Relaxed structures from a DFT study of interstitial C in Si (Fd-3m)

They can include metastable forms and reference structures, such as a clean host or a free molecule. Learned potentials proposed many of the starting structures, and made any amorphous part.

A periodic cell (CSi54), relaxed in r2SCAN with forces of up to 0.38 eV/Å left:
55
Lattice="8.1665 -8.1665 0 8.1665 0 8.1665 0 -8.1665 8.1665" pbc="T T T"
Si 4.754 -3.364 1.999
Si 7.471 -6.126 2.054
Si 1.979 -0.709 2.091
Si 6.079 -7.421 3.387
Si 3.375 -4.698 3.38
Si 8.678 -10.205 3.563
Si 4.726 -6.05 4.743
Si 10.171 -6.126 4.752
Si 1.982 -3.41 4.792
Si 7.482 -3.385 4.768
Si 4.735 -0.705 4.757
Si 7.278 -8.667 4.935
Si 6.205 -10.892 5.995
Si 8.878 -13.058 6.121
Si 11.543 -10.226 6.136
Si 3.387 -7.408 6.128
Si 6.121 -4.744 6.135
C 6 -9.172 6.155
Si 8.854 -7.436 6.165
Si 4.876 -8.6 7.411
Si 10.185 -8.853 7.477
Si 2.03 -6.159 7.515
Si 12.915 -6.182 7.487
Si 7.505 -6.057 7.523
Si 4.747 -3.409 7.494
Si 10.259 -3.359 7.488
Si 7.482 -0.707 7.497
Si 7.592 -11.801 7.555
Si 8.818 -10.219 8.822
Si 3.47 -10.103 8.787
Si 8.821 -15.672 8.878
Si 6.076 -12.995 8.88
Si 11.545 -12.932 8.856
Si 14.277 -10.224 8.865
Si 11.544 -7.513 8.87
Si 6.16 -7.417 8.897
Si 8.885 -4.703 8.869
Si 10.199 -11.551 10.203
Si 7.48 -8.855 10.193
Si 12.935 -8.851 10.219
Si 4.713 -6.169 10.186
Si 10.206 -6.115 10.213
Si 7.462 -3.412 10.239
Si 14.309 -13.087 11.489
Si 11.531 -15.669 11.584
Si 8.83 -12.911 11.571
Si 6.117 -10.207 11.564
Si 11.599 -10.23 11.585
Si 8.888 -7.542 11.563
Si 12.872 -11.825 12.758
Si 7.492 -6.218 12.914
Si 10.261 -8.86 12.957
Si 14.277 -15.703 14.296
Si 11.541 -12.988 14.32
Si 8.863 -10.205 14.297

A periodic cell (CSi54), relaxed in r2SCAN with forces of up to 0.20 eV/Å left:
55
Lattice="8.1665 -8.1665 0 8.1665 0 8.1665 0 -8.1665 8.1665" pbc="T T T"
Si 7.595 -6.232 1.798
Si 4.902 -3.545 2.109
Si 2.362 -0.953 2.347
Si 6.158 -7.469 3.345
Si 3.409 -4.805 3.436
Si 8.827 -10.263 3.461
Si 7.48 -8.824 4.744
Si 10.19 -6.11 4.747
Si 4.736 -6.169 4.813
Si 2.049 -3.432 4.782
Si 7.533 -3.388 4.792
Si 4.796 -0.693 4.783
Si 8.761 -12.876 6.083
Si 6.087 -10.16 6.113
Si 11.551 -10.191 6.13
Si 8.83 -7.464 6.119
Si 6.107 -4.744 6.119
Si 3.267 -7.503 6.273
Si 7.44 -11.518 7.464
Si 4.735 -8.855 7.535
Si 10.185 -8.827 7.478
Si 7.47 -6.1 7.478
Si 12.867 -6.078 7.463
Si 4.745 -3.381 7.483
Si 10.209 -3.353 7.535
Si 7.451 -0.367 7.531
Si 1.73 -6.094 7.556
Si 1.656 -8.486 8.465
C 8.508 -15.33 8.554
Si 6.169 -12.98 8.811
Si 11.466 -12.936 8.85
Si 8.824 -10.189 8.843
Si 14.297 -10.1 8.841
Si 11.543 -7.465 8.845
Si 3.575 -10.374 8.942
Si 6.114 -7.467 8.852
Si 8.835 -4.747 8.854
Si 10.182 -11.533 10.223
Si 7.471 -8.834 10.209
Si 12.892 -8.822 10.223
Si 4.731 -6.1 10.178
Si 10.189 -6.114 10.214
Si 7.474 -3.352 10.173
Si 8.83 -12.975 11.501
Si 14.244 -12.867 11.523
Si 11.651 -15.609 11.645
Si 6.164 -10.222 11.597
Si 11.523 -10.166 11.596
Si 8.816 -7.465 11.577
Si 12.895 -11.534 12.923
Si 7.428 -6.072 12.868
Si 10.161 -8.816 12.96
Si 14.222 -15.565 14.249
Si 11.514 -12.882 14.286
Si 8.837 -10.08 14.434

A periodic cell (CSi54), relaxed in r2SCAN with forces of up to 0.52 eV/Å left:
55
Lattice="8.1665 -8.1665 0 8.1665 0 8.1665 0 -8.1665 8.1665" pbc="T T T"
Si 4.918 -3.434 1.926
Si 7.5 -6.233 2.087
Si 2.051 -0.778 2.066
Si 6.128 -7.533 3.435
Si 3.455 -4.764 3.394
Si 8.841 -10.276 3.452
Si 10.203 -6.13 4.744
Si 7.521 -8.841 4.77
Si 4.779 -6.147 4.765
Si 1.955 -3.521 4.844
Si 7.486 -3.417 4.768
Si 4.703 -0.761 4.753
Si 11.506 -10.271 6.145
Si 6.049 -10.101 6.094
Si 3.432 -7.517 6.131
Si 8.85 -7.463 6.142
Si 6.113 -4.766 6.135
Si 8.726 -13.211 6.218
Si 12.919 -6.169 7.447
Si 4.762 -8.803 7.508
Si 10.241 -8.796 7.484
Si 2.048 -6.25 7.495
Si 7.489 -6.104 7.497
Si 4.73 -3.433 7.499
Si 10.219 -3.413 7.489
Si 7.469 -0.723 7.491
C 7.864 -12.722 7.731
Si 7.465 -11.006 7.664
Si 6.323 -13.132 8.708
Si 11.485 -12.945 8.825
Si 3.454 -10.244 8.842
Si 8.859 -15.752 8.885
Si 14.273 -10.247 8.858
Si 11.611 -7.485 8.877
Si 6.109 -7.43 8.874
Si 8.862 -4.766 8.87
Si 8.899 -9.941 9.043
Si 10.149 -11.57 10.195
Si 12.931 -8.886 10.228
Si 4.692 -6.108 10.204
Si 10.239 -6.12 10.217
Si 7.472 -3.429 10.222
Si 7.456 -8.697 10.325
Si 11.545 -15.691 11.568
Si 8.817 -12.952 11.564
Si 14.257 -12.954 11.569
Si 11.55 -10.251 11.58
Si 6.14 -10.219 11.566
Si 8.89 -7.439 11.631
Si 12.926 -11.593 12.947
Si 10.22 -8.869 12.946
Si 7.406 -6.197 12.897
Si 14.247 -15.742 14.269
Si 11.56 -12.953 14.297
Si 8.846 -10.226 14.302

A periodic cell (CSi54, charge -1, atomic moments summing to 0.3 μB), relaxed in r2SCAN with forces of up to 0.45 eV/Å left:
55
Lattice="8.1665 -8.1665 0 8.1665 0 8.1665 0 -8.1665 8.1665" pbc="T T T"
Si 7.482 -6.088 2.045
Si 4.732 -3.388 2.035
Si 2.042 -0.635 2.041
Si 8.851 -10.21 3.367
Si 6.125 -7.436 3.434
Si 3.375 -4.808 3.357
Si 7.461 -8.906 4.701
Si 2.049 -3.415 4.713
Si 7.49 -3.285 4.727
Si 4.746 -0.656 4.747
Si 10.135 -6.114 4.828
Si 4.871 -6.008 4.838
Si 8.844 -12.912 6.103
Si 11.604 -10.264 6.09
Si 6.106 -10.216 6.117
Si 8.932 -7.732 6.065
Si 3.444 -7.41 6.108
Si 6.283 -4.552 6.221
C 7.7 -5.07 7.192
Si 10.257 -3.263 7.444
Si 7.471 -11.575 7.476
Si 10.273 -8.974 7.461
Si 4.744 -8.835 7.456
Si 2.053 -6.084 7.475
Si 12.902 -6.103 7.466
Si 4.78 -3.345 7.496
Si 7.487 -0.621 7.463
Si 7.781 -6.758 7.763
Si 8.702 -4.506 8.616
Si 8.849 -15.606 8.846
Si 6.096 -12.919 8.849
Si 11.587 -12.898 8.846
Si 11.493 -7.457 8.8
Si 3.411 -10.155 8.857
Si 8.839 -10.236 8.855
Si 14.256 -10.098 8.857
Si 6.048 -7.611 8.95
Si 10.029 -6.044 9.994
Si 10.208 -11.575 10.229
Si 7.465 -8.9 10.235
Si 12.893 -8.744 10.21
Si 4.761 -6.106 10.21
Si 7.453 -3.315 10.179
Si 14.292 -12.882 11.539
Si 8.823 -7.426 11.493
Si 11.537 -15.599 11.601
Si 8.818 -12.9 11.612
Si 6.091 -10.192 11.562
Si 11.558 -10.155 11.559
Si 12.9 -11.556 12.905
Si 10.225 -8.727 12.878
Si 7.475 -6.093 12.893
Si 8.875 -10.096 14.241
Si 14.277 -15.615 14.269
Si 11.534 -12.894 14.299

A periodic cell (CSi54, charge +1, atomic moments summing to 0.5 μB), relaxed in r2SCAN with forces of up to 0.30 eV/Å left:
55
Lattice="8.1665 -8.1665 0 8.1665 0 8.1665 0 -8.1665 8.1665" pbc="T T T"
Si 1.932 -0.903 1.832
Si 7.505 -6.14 2.014
Si 4.767 -3.486 1.999
Si 8.817 -10.268 3.412
Si 6.137 -7.491 3.371
Si 3.396 -4.814 3.378
Si 7.521 -8.813 4.734
Si 4.763 -6.159 4.738
Si 10.27 -5.888 4.678
Si 2.035 -3.46 4.731
Si 7.496 -3.462 4.764
Si 4.9 -0.915 4.797
Si 8.909 -7.416 6.039
Si 8.829 -12.948 6.114
Si 11.533 -10.276 6.119
Si 6.161 -10.149 6.13
Si 3.394 -7.505 6.107
Si 6.108 -4.804 6.118
Si 10.215 -8.818 7.413
Si 12.919 -6.138 7.432
Si 10.162 -3.443 7.442
Si 7.47 -0.68 7.431
Si 7.489 -11.561 7.46
Si 4.74 -8.85 7.489
Si 7.436 -6.165 7.503
Si 2.047 -6.132 7.454
Si 4.771 -3.416 7.462
Si 8.841 -15.657 8.796
Si 6.145 -12.971 8.794
Si 11.513 -12.867 8.798
Si 3.42 -10.336 8.756
Si 14.283 -10.195 8.812
Si 8.827 -10.147 8.786
Si 11.569 -7.49 8.808
Si 8.824 -4.797 8.83
Si 5.987 -7.504 8.968
Si 10.185 -11.489 10.153
Si 7.453 -8.862 10.209
Si 12.933 -8.837 10.171
Si 10.196 -6.155 10.171
Si 7.468 -3.406 10.151
Si 4.617 -5.939 10.329
Si 3.509 -8.19 11.389
Si 8.828 -12.863 11.494
Si 6.185 -10.35 11.525
Si 11.577 -10.188 11.544
Si 8.838 -7.503 11.547
C 11.524 -14.608 11.624
Si 14.329 -12.858 11.601
Si 12.957 -11.492 12.936
Si 10.201 -8.857 12.903
Si 7.486 -6.134 12.893
Si 14.273 -15.656 14.232
Si 11.611 -12.855 14.302
Si 8.834 -10.216 14.259

A periodic cell (CSi54), relaxed in r2SCAN with forces of up to 0.27 eV/Å left:
55
Lattice="8.1665 -8.1665 0 8.1665 0 8.1665 0 -8.1665 8.1665" pbc="T T T"
C 8.823 -7.51 1.885
Si 4.764 -3.403 2.042
Si 7.621 -6.252 2.328
Si 1.902 -0.559 2.327
Si 3.411 -4.757 3.422
Si 8.814 -10.251 3.523
Si 6.089 -7.512 3.518
Si 4.764 -6.096 4.79
Si 2.07 -3.404 4.788
Si 7.464 -3.4 4.783
Si 4.765 -0.704 4.781
Si 7.455 -8.876 4.869
Si 10.238 -6.095 4.869
Si 8.83 -12.897 6.078
Si 3.429 -7.497 6.084
Si 6.097 -10.231 6.231
Si 11.575 -10.21 6.17
Si 8.847 -7.487 6.179
Si 6.123 -4.755 6.171
Si 2.128 -6.024 7.327
Si 7.402 -0.777 7.315
Si 7.495 -11.61 7.538
Si 10.214 -8.851 7.523
Si 4.719 -8.835 7.54
Si 7.482 -6.12 7.522
Si 12.977 -6.137 7.537
Si 4.767 -3.398 7.535
Si 10.2 -3.361 7.536
Si 8.847 -15.65 8.31
Si 6.232 -13.036 8.945
Si 11.554 -12.944 8.885
Si 8.852 -10.222 8.881
Si 14.315 -10.186 8.885
Si 3.296 -10.104 8.945
Si 6.11 -7.478 8.881
Si 11.585 -7.49 8.88
Si 8.843 -4.749 8.88
Si 10.199 -11.585 10.244
Si 7.478 -8.853 10.217
Si 12.953 -8.832 10.242
Si 4.742 -6.138 10.244
Si 10.22 -6.114 10.217
Si 7.498 -3.384 10.243
Si 14.27 -12.911 11.58
Si 6.119 -10.215 11.585
Si 11.592 -10.225 11.581
Si 8.849 -7.483 11.561
Si 11.598 -15.625 11.681
Si 8.882 -12.893 11.685
Si 10.216 -8.848 12.902
Si 7.481 -6.119 12.902
Si 12.931 -11.568 12.98
Si 14.264 -15.64 14.243
Si 8.867 -10.241 14.24
Si 11.598 -12.907 14.397

A periodic cell (CSi54, charge +1, net moment 1 μB), relaxed in HSE06 with forces of up to 0.15 eV/Å left:
55
Lattice="8.1665 -8.1665 0 8.1665 0 8.1665 0 -8.1665 8.1665" pbc="T T T"
C 8.849 -7.488 1.725
Si 4.766 -3.405 1.97
Si 7.608 -6.241 2.266
Si 1.926 -0.566 2.265
Si 3.415 -4.754 3.35
Si 8.79 -10.237 3.475
Si 6.098 -7.543 3.474
Si 4.777 -6.088 4.718
Si 2.079 -3.392 4.717
Si 7.454 -3.41 4.717
Si 4.755 -0.714 4.716
Si 7.458 -8.876 4.845
Si 10.237 -6.097 4.845
Si 8.824 -12.878 6.022
Si 3.454 -7.508 6.024
Si 11.566 -10.203 6.12
Si 8.847 -7.487 6.149
Si 6.132 -4.766 6.121
Si 6.093 -10.24 6.19
Si 7.351 -0.817 7.25
Si 2.177 -5.986 7.253
Si 7.499 -11.603 7.496
Si 10.213 -8.852 7.485
Si 4.731 -8.834 7.496
Si 7.483 -6.121 7.485
Si 12.966 -6.14 7.494
Si 4.764 -3.402 7.462
Si 10.196 -3.366 7.496
Si 0.677 -7.483 8.121
Si 8.852 -10.22 8.839
Si 14.29 -10.21 8.85
Si 6.115 -7.481 8.838
Si 11.58 -7.491 8.837
Si 8.843 -4.753 8.837
Si 6.235 -13.041 8.88
Si 11.572 -12.928 8.85
Si 3.297 -10.102 8.882
Si 10.203 -11.576 10.197
Si 7.481 -8.852 10.17
Si 12.937 -8.842 10.195
Si 4.758 -6.131 10.197
Si 10.215 -6.118 10.169
Si 7.492 -3.397 10.195
Si 6.115 -10.219 11.515
Si 8.848 -7.486 11.515
Si 11.595 -15.599 11.641
Si 8.904 -12.904 11.643
Si 14.273 -12.912 11.551
Si 11.588 -10.227 11.551
Si 12.929 -11.571 12.94
Si 10.211 -8.846 12.859
Si 7.487 -6.124 12.859
Si 14.241 -15.631 14.187
Si 8.872 -10.258 14.189
Si 11.598 -12.901 14.359

A periodic cell (CSi54), relaxed in HSE06 with forces of up to 0.38 eV/Å left:
55
Lattice="8.1665 -8.1665 0 8.1665 0 8.1665 0 -8.1665 8.1665" pbc="T T T"
Si 2.013 -0.704 1.937
Si 7.514 -6.139 2.087
Si 4.742 -3.369 2.091
Si 8.846 -10.209 3.354
Si 6.129 -7.491 3.431
Si 3.396 -4.763 3.43
Si 4.73 -0.719 4.647
Si 10.178 -6.152 4.651
Si 7.491 -3.396 4.749
Si 7.506 -8.866 4.751
Si 4.762 -6.127 4.771
Si 2.019 -3.387 4.75
Si 8.826 -12.946 6.09
Si 6.112 -10.225 6.09
Si 11.579 -10.195 6.089
Si 3.392 -7.496 6.118
Si 8.867 -7.473 6.089
Si 6.132 -4.758 6.117
Si 7.463 -11.591 7.445
Si 10.223 -8.835 7.445
Si 10.318 -3.51 7.387
Si 7.376 -0.572 7.386
Si 4.768 -8.861 7.455
Si 2.027 -6.12 7.454
Si 7.5 -6.132 7.454
Si 4.759 -3.39 7.453
Si 12.931 -6.128 8.027
Si 8.801 -15.643 8.796
Si 11.564 -12.927 8.812
Si 3.409 -10.249 8.797
Si 8.843 -10.213 8.796
Si 14.285 -10.168 8.795
Si 6.128 -7.49 8.814
Si 8.891 -4.774 8.793
Si 6.212 -12.83 9.021
Si 11.479 -7.591 9.009
Si 7.513 -3.38 10.102
Si 10.201 -11.566 10.162
Si 7.489 -8.856 10.161
Si 4.763 -6.124 10.157
Si 10.182 -6.113 10.247
Si 12.95 -8.881 10.253
Si 11.539 -15.683 11.467
Si 14.322 -12.902 11.468
Si 6.147 -10.212 11.549
Si 11.54 -10.205 11.544
Si 8.848 -7.515 11.542
Si 8.844 -12.907 11.551
Si 12.962 -11.526 12.809
Si 7.523 -6.1 12.814
Si 10.201 -8.853 12.911
Si 14.155 -15.525 14.003
Si 11.709 -13.053 14.004
Si 8.847 -10.208 14.293
C 12.954 -14.267 14.452

A periodic cell (CSi54, charge -1, net moment 1 μB), relaxed in HSE06 with forces of up to 0.25 eV/Å left:
55
Lattice="8.1665 -8.1665 0 8.1665 0 8.1665 0 -8.1665 8.1665" pbc="T T T"
Si 1.994 -0.692 1.915
Si 4.737 -3.377 2.048
Si 7.533 -6.107 2.118
Si 8.841 -10.203 3.345
Si 6.126 -7.491 3.423
Si 3.394 -4.761 3.407
Si 4.727 -0.72 4.62
Si 10.198 -6.138 4.672
Si 2.021 -3.385 4.737
Si 7.502 -8.864 4.755
Si 4.76 -6.123 4.763
Si 7.496 -3.375 4.761
Si 8.824 -12.94 6.085
Si 6.111 -10.237 6.095
Si 11.577 -10.187 6.082
Si 3.384 -7.492 6.11
Si 8.877 -7.476 6.093
Si 6.13 -4.751 6.111
Si 10.301 -3.496 7.35
Si 4.759 -8.863 7.448
Si 7.503 -6.124 7.447
Si 7.292 -0.487 7.374
Si 7.458 -11.605 7.464
Si 10.244 -8.823 7.465
Si 2.017 -6.123 7.453
Si 4.761 -3.38 7.45
Si 13.274 -6.459 8.053
Si 8.764 -15.625 8.795
Si 11.559 -12.921 8.806
Si 3.385 -10.249 8.78
Si 8.854 -10.219 8.795
Si 14.268 -10.134 8.791
Si 6.124 -7.486 8.802
Si 8.887 -4.749 8.778
Si 6.211 -12.872 9.023
Si 11.525 -7.58 9.014
Si 7.491 -8.854 10.149
Si 7.499 -3.36 10.083
Si 10.204 -11.567 10.18
Si 4.76 -6.119 10.152
Si 10.187 -6.105 10.204
Si 12.915 -8.903 10.284
Si 11.522 -15.678 11.457
Si 14.318 -12.886 11.462
Si 6.143 -10.225 11.524
Si 8.862 -7.508 11.523
Si 8.856 -12.901 11.589
Si 11.535 -10.218 11.586
Si 12.944 -11.554 12.836
Si 7.529 -6.092 12.791
Si 10.175 -8.859 12.929
Si 14.113 -15.476 13.962
Si 11.694 -13.05 14.071
Si 8.815 -10.183 14.339
C 12.924 -14.264 14.524

A periodic cell (CSi54, charge -2), relaxed in HSE06 with forces of up to 0.12 eV/Å left:
55
Lattice="8.1665 -8.1665 0 8.1665 0 8.1665 0 -8.1665 8.1665" pbc="T T T"
C 8.802 -7.494 1.696
Si 4.801 -3.422 1.865
Si 1.875 -0.515 2.164
Si 7.655 -6.296 2.357
Si 3.459 -4.725 3.331
Si 8.842 -10.205 3.43
Si 6.082 -7.523 3.518
Si 2.079 -3.392 4.678
Si 4.753 -0.709 4.678
Si 7.46 -8.91 4.834
Si 4.734 -6.098 4.759
Si 10.273 -6.097 4.842
Si 7.464 -3.375 4.757
Si 8.887 -12.881 5.991
Si 11.578 -10.214 6.095
Si 3.43 -7.516 6.086
Si 8.851 -7.493 6.135
Si 6.117 -4.755 6.127
Si 6.116 -10.267 6.225
Si 2.057 -6.081 7.271
Si 7.439 -0.725 7.252
Si 7.524 -11.668 7.487
Si 4.72 -8.871 7.511
Si 10.224 -8.863 7.479
Si 13.045 -6.167 7.489
Si 7.484 -6.121 7.482
Si 4.755 -3.395 7.492
Si 10.24 -3.355 7.511
Si 8.345 -15.183 8.197
Si 11.516 -12.974 8.8
Si 8.848 -10.24 8.834
Si 14.336 -10.162 8.801
Si 6.109 -7.493 8.84
Si 11.604 -7.486 8.83
Si 8.861 -4.748 8.836
Si 6.409 -13.211 8.883
Si 3.284 -10.084 8.958
Si 10.2 -11.605 10.204
Si 7.481 -8.87 10.18
Si 12.969 -8.838 10.198
Si 4.728 -6.134 10.185
Si 10.241 -6.116 10.178
Si 7.502 -3.368 10.183
Si 14.279 -12.914 11.524
Si 6.091 -10.253 11.503
Si 11.597 -10.232 11.541
Si 8.856 -7.488 11.521
Si 11.562 -15.645 11.597
Si 8.886 -12.895 11.689
Si 12.941 -11.578 12.945
Si 10.225 -8.857 12.875
Si 7.487 -6.12 12.861
Si 14.252 -15.69 14.158
Si 8.887 -10.245 14.238
Si 11.636 -12.923 14.397

A periodic cell (CSi54, charge +2), relaxed in HSE06 with forces of up to 0.15 eV/Å left:
55
Lattice="8.1665 -8.1665 0 8.1665 0 8.1665 0 -8.1665 8.1665" pbc="T T T"
C 8.853 -7.487 1.643
Si 4.767 -3.406 1.977
Si 7.624 -6.234 2.23
Si 1.921 -0.572 2.228
Si 3.412 -4.758 3.348
Si 8.761 -10.23 3.488
Si 6.116 -7.566 3.479
Si 4.796 -6.078 4.705
Si 2.084 -3.381 4.709
Si 7.452 -3.422 4.709
Si 4.734 -0.726 4.698
Si 7.463 -8.87 4.876
Si 10.23 -6.105 4.874
Si 8.813 -12.87 6.025
Si 3.468 -7.513 6.022
Si 11.563 -10.202 6.123
Si 6.137 -4.767 6.124
Si 6.084 -10.242 6.201
Si 8.847 -7.488 6.179
Si 2.219 -5.948 7.246
Si 7.309 -0.851 7.238
Si 7.506 -11.589 7.501
Si 10.217 -8.857 7.496
Si 4.739 -8.823 7.505
Si 12.956 -6.153 7.5
Si 7.479 -6.115 7.496
Si 4.767 -3.4 7.454
Si 10.185 -3.382 7.499
Si 0.668 -7.478 8.031
Si 8.856 -10.215 8.85
Si 6.121 -7.478 8.849
Si 11.575 -7.495 8.849
Si 6.226 -13.031 8.857
Si 11.592 -12.908 8.866
Si 14.276 -10.223 8.865
Si 3.304 -10.117 8.859
Si 8.839 -4.758 8.851
Si 10.21 -11.567 10.204
Si 7.486 -8.849 10.176
Si 12.934 -8.843 10.201
Si 4.761 -6.131 10.2
Si 10.212 -6.123 10.176
Si 7.484 -3.405 10.204
Si 6.119 -10.217 11.513
Si 8.848 -7.486 11.524
Si 11.577 -15.575 11.644
Si 14.269 -12.918 11.565
Si 11.591 -10.223 11.567
Si 8.934 -12.909 11.655
Si 12.929 -11.572 12.946
Si 10.208 -8.843 12.867
Si 7.486 -6.129 12.866
Si 14.221 -15.629 14.179
Si 8.877 -10.264 14.191
Si 11.606 -12.899 14.368

A periodic cell (CSi54, charge +4), relaxed in HSE06 with forces of up to 0.29 eV/Å left:
55
Lattice="8.1665 -8.1665 0 8.1665 0 8.1665 0 -8.1665 8.1665" pbc="T T T"
Si 7.544 -5.903 1.92
Si 4.79 -3.433 2.084
Si 2.261 -0.936 2.206
Si 6.188 -7.391 3.319
Si 8.792 -10.259 3.434
Si 3.398 -4.774 3.406
Si 7.487 -8.781 4.735
Si 7.433 -3.429 4.738
Si 4.723 -6.153 4.804
Si 10.196 -6.095 4.756
Si 2.073 -3.395 4.789
Si 4.773 -0.653 4.77
Si 8.769 -12.82 6.088
Si 11.559 -10.155 6.109
Si 6.089 -10.109 6.069
Si 8.843 -7.45 6.095
Si 6.102 -4.782 6.103
Si 3.279 -7.462 6.251
Si 7.318 -0.889 7.321
Si 4.737 -3.4 7.445
Si 7.458 -11.435 7.469
Si 4.739 -8.824 7.527
Si 10.208 -8.789 7.487
Si 7.473 -6.119 7.489
Si 12.924 -6.083 7.501
Si 10.198 -3.433 7.49
Si 1.874 -5.939 7.614
Si 6.101 -12.814 8.766
Si 3.481 -10.321 8.815
Si 8.844 -10.13 8.827
Si 0.795 -8.306 8.795
Si 6.115 -7.463 8.834
Si 11.569 -7.447 8.83
Si 8.841 -4.782 8.831
C 8.793 -14.714 8.872
Si 11.579 -12.816 8.918
Si 14.228 -10.258 8.909
Si 10.219 -11.428 10.249
Si 7.472 -8.808 10.228
Si 12.943 -8.771 10.227
Si 4.758 -6.104 10.211
Si 10.205 -6.116 10.23
Si 7.477 -3.448 10.224
Si 6.119 -10.181 11.55
Si 11.579 -15.612 11.567
Si 14.26 -12.921 11.583
Si 8.901 -12.839 11.553
Si 11.591 -10.104 11.598
Si 8.838 -7.463 11.564
Si 12.919 -11.525 12.944
Si 7.486 -6.102 12.942
Si 10.178 -8.799 12.978
Si 8.857 -10.289 14.214
Si 14.27 -15.597 14.278
Si 11.57 -12.913 14.26

A periodic cell (CSi54, net moment 2 μB), relaxed in HSE06 with forces of up to 0.16 eV/Å left:
55
Lattice="8.1665 -8.1665 0 8.1665 0 8.1665 0 -8.1665 8.1665" pbc="T T T"
Si 1.996 -0.7 1.907
Si 7.547 -6.109 2.111
Si 4.734 -3.366 2.053
Si 8.839 -10.201 3.337
Si 6.124 -7.488 3.408
Si 3.396 -4.761 3.404
Si 4.706 -0.71 4.619
Si 7.498 -8.861 4.737
Si 10.2 -6.164 4.661
Si 2.021 -3.382 4.722
Si 4.761 -6.125 4.754
Si 7.495 -3.377 4.768
Si 8.836 -12.932 6.082
Si 6.119 -10.225 6.091
Si 11.572 -10.196 6.08
Si 3.389 -7.487 6.105
Si 8.863 -7.481 6.09
Si 6.124 -4.754 6.104
Si 4.761 -8.858 7.439
Si 10.224 -8.84 7.45
Si 2.023 -6.121 7.447
Si 7.495 -6.124 7.438
Si 10.292 -3.49 7.369
Si 4.759 -3.385 7.444
Si 7.313 -0.509 7.393
Si 7.48 -11.583 7.452
Si 13.283 -6.463 8.138
Si 8.779 -15.622 8.79
Si 11.558 -12.919 8.799
Si 3.396 -10.244 8.774
Si 8.852 -10.211 8.814
Si 14.263 -10.146 8.788
Si 6.126 -7.49 8.793
Si 8.879 -4.76 8.774
Si 6.237 -12.836 9.02
Si 11.483 -7.594 9.011
Si 4.762 -6.121 10.133
Si 7.506 -3.358 10.075
Si 10.208 -11.571 10.178
Si 7.483 -8.846 10.158
Si 10.172 -6.099 10.216
Si 12.915 -8.91 10.275
Si 11.526 -15.677 11.433
Si 14.316 -12.887 11.437
Si 6.145 -10.214 11.541
Si 8.849 -7.509 11.542
Si 8.865 -12.898 11.595
Si 11.534 -10.227 11.593
Si 12.968 -11.562 12.831
Si 7.518 -6.068 12.792
Si 10.18 -8.858 12.935
Si 14.137 -15.504 13.985
Si 11.669 -13.037 14.073
Si 8.818 -10.185 14.333
C 12.911 -14.271 14.581

A periodic cell (CSi54, charge +1, net moment 1 μB), relaxed in DD-RSH-CAM:
55
Lattice="8.1665 -8.1665 0 8.1665 0 8.1665 0 -8.1665 8.1665" pbc="T T T"
C 8.849 -7.488 1.727
Si 4.766 -3.405 1.967
Si 7.61 -6.242 2.269
Si 1.924 -0.565 2.268
Si 3.416 -4.753 3.348
Si 8.788 -10.238 3.475
Si 6.096 -7.545 3.474
Si 4.777 -6.087 4.717
Si 2.08 -3.392 4.716
Si 7.453 -3.41 4.716
Si 4.755 -0.716 4.714
Si 7.457 -8.877 4.846
Si 10.237 -6.097 4.846
Si 8.824 -12.877 6.022
Si 3.455 -7.508 6.024
Si 11.566 -10.203 6.12
Si 8.847 -7.487 6.149
Si 6.132 -4.767 6.121
Si 6.093 -10.24 6.191
Si 7.351 -0.817 7.249
Si 2.177 -5.986 7.253
Si 7.499 -11.604 7.497
Si 10.213 -8.852 7.485
Si 4.73 -8.835 7.497
Si 7.483 -6.121 7.485
Si 12.967 -6.139 7.495
Si 4.764 -3.402 7.461
Si 10.196 -3.365 7.497
Si 0.677 -7.483 8.122
Si 8.852 -10.22 8.839
Si 6.115 -7.482 8.838
Si 11.579 -7.49 8.837
Si 8.844 -4.753 8.837
Si 6.238 -13.043 8.882
Si 11.573 -12.928 8.851
Si 14.29 -10.21 8.85
Si 3.295 -10.099 8.885
Si 10.204 -11.575 10.196
Si 7.482 -8.852 10.17
Si 12.935 -8.842 10.194
Si 4.759 -6.131 10.196
Si 10.215 -6.118 10.169
Si 7.492 -3.398 10.194
Si 6.114 -10.22 11.513
Si 8.848 -7.485 11.515
Si 11.596 -15.597 11.641
Si 8.906 -12.903 11.644
Si 14.273 -12.912 11.551
Si 11.588 -10.227 11.552
Si 12.929 -11.571 12.94
Si 10.211 -8.846 12.859
Si 7.487 -6.124 12.859
Si 14.241 -15.631 14.187
Si 8.872 -10.258 14.188
Si 11.599 -12.901 14.36

A periodic cell (CSi54), relaxed in DD-RSH-CAM with forces of up to 0.29 eV/Å left:
55
Lattice="8.1665 -8.1665 0 8.1665 0 8.1665 0 -8.1665 8.1665" pbc="T T T"
Si 2.013 -0.704 1.936
Si 7.514 -6.139 2.088
Si 4.742 -3.369 2.092
Si 8.846 -10.209 3.353
Si 6.128 -7.491 3.431
Si 3.396 -4.764 3.431
Si 4.728 -0.721 4.647
Si 10.177 -6.154 4.651
Si 2.019 -3.386 4.75
Si 7.507 -8.866 4.751
Si 4.762 -6.127 4.771
Si 7.492 -3.396 4.751
Si 8.827 -12.946 6.092
Si 6.112 -10.223 6.091
Si 11.579 -10.196 6.091
Si 3.392 -7.497 6.118
Si 8.866 -7.473 6.091
Si 6.132 -4.758 6.118
Si 7.463 -11.591 7.444
Si 10.222 -8.834 7.445
Si 10.32 -3.512 7.385
Si 7.374 -0.57 7.384
Si 4.767 -8.86 7.455
Si 2.027 -6.121 7.455
Si 7.5 -6.131 7.454
Si 4.759 -3.39 7.454
Si 12.931 -6.127 8.023
Si 8.8 -15.643 8.796
Si 11.565 -12.927 8.813
Si 3.408 -10.25 8.797
Si 8.843 -10.213 8.797
Si 14.286 -10.168 8.794
Si 6.128 -7.49 8.814
Si 8.892 -4.774 8.793
Si 6.213 -12.83 9.02
Si 11.479 -7.591 9.009
Si 7.514 -3.38 10.101
Si 10.201 -11.567 10.162
Si 7.488 -8.856 10.161
Si 4.764 -6.124 10.157
Si 10.181 -6.112 10.248
Si 12.95 -8.882 10.254
Si 11.538 -15.683 11.466
Si 14.323 -12.901 11.467
Si 11.539 -10.205 11.545
Si 8.848 -7.517 11.543
Si 8.844 -12.905 11.552
Si 6.149 -10.212 11.55
Si 12.965 -11.524 12.809
Si 7.525 -6.098 12.814
Si 10.2 -8.854 12.913
Si 14.155 -15.524 14
Si 11.71 -13.053 14.001
Si 8.847 -10.208 14.297
C 12.955 -14.267 14.447
